| Crystal | Space group | Case | Functional | Remark | Result | experimental value |
|---|---|---|---|---|---|---|
| ErFe2Si2 | No. 139 | +2% biaxial strain in the (001) plane | r2SCAN | - | spin polarisation near the Fermi level -57.91 %; highest spin moment of any atom 2.869 μB | - |
| RhCu3 | No. 47 | - | PBEsol | - | isotropic Poisson ratio (VRH) 0.364; longitudinal sound velocity vl (polycrystalline) 5.153 km s⁻¹; polycrystalline transverse sound velocity 2.379 km s⁻¹; elastic-constant Debye temperature TD 348.6 K | - |
| LiScPtSi | No. 216 | +2% biaxial strain in the (001) plane, other dimensions held | DSH | - | calculated energy gap 1.22 eV | - |
| AgF (silver fluoride) | No. 194 | +1.2% biaxial strain in the (0001) plane | PET-OMat-S (machine-learned potential) | - | atomic volume 15.3 Å3/atom | unstrained AgF (Fm-3m): volume = 14.89 Å³/atom (diffraction) |
| Au2Nb3 | No. 139 | at 3 GPa | r2SCAN | - | lowest optical-branch frequency at the BZ center (negative for an imaginary mode) 80.52 cm^-1 | - |
| KSnBr3 | R3c | - | vdW-DF-cx | - | elastic stiffness constant C33 17.25 GPa; elastic stiffness constant C44 4.94 GPa; maximum zone-centre phonon frequency ω_max of the modelled cell 149.6 cm^-1; isotropic Poisson ratio (VRH) 0.410; longitudinal sound velocity vl (polycrystalline) 2.594 km s⁻¹; polycrystalline transverse sound velocity 1.011 km s⁻¹ | - |
| TiPt2Se6 | P-3m1 | at 8 GPa | r²SCAN+D3(BJ) | - | calculated energy gap 0.00 eV | - |
| MnNi | No. 65 | - | MEAM (force field) | - | lowest optical-branch frequency at the BZ center (negative for an imaginary mode) 153.9 cm^-1 | - |
| CF5NS2 | No. 2 | at 4 GPa | r²SCAN+D3(BJ) | - | a-axis lattice constant 4.507 angstrom; unit cell dimension b 6.820 angstrom; unit-cell edge length c 7.198 angstrom; density ρ 2.799 g/cm3; average distance from each atom to its closest neighbor 1.497 angstrom; shortest N nearest-neighbour distance 1.217 angstrom | CF5NS2 (P-1): a = 4.851, b = 7.407, c = 7.946 Å (single crystal, low-temperature single-crystal X-ray diffraction, on the paper's own axes) |
| KScTe2 | No. 194 | - | MACE-MPA-0 (machine-learned potential) | - | lowest optical-branch frequency at the BZ center (negative for an imaginary mode) 27.39 cm^-1 | - |
| Rb2MgCdAs2 | P-4m2 | - | r2SCAN | - | electron band mass 0.13 mₑ | - |
| InFeB2O6 | No. 148 | -1% uniaxial strain along [11-20] | r²SCAN+rVV10 | not the ground state | magnetic moment per atom 0.50 μB/atom | - |